DFT results

We ran GGA-PBEsol on CoIrRuW [Pmmm] (-1.5% axial strain in the [100] direction) and found that its volume is 13.2 Å³/atom.
When In2Ga3AlP6 [Cm] is calculated with PET-MAD-S 1.6 (machine-learned potential), the volume is 22.1 Å³/atom.
When RuSrO3 [Pnma] (+1.2% isotropic strain within the (100) plane) is calculated with PET-OMat-S (machine-learned potential), the volume is 12.6 Å³/atom. Experimentally, unstrained RuSrO3 (Pnma) has a volume of 12.08 Å³/atom (diffraction).
When Si2GeSn [P3m1] (-4.5% isotropic strain within the (0001) plane) is calculated with LDA, the volume is 21.6 Å³/atom.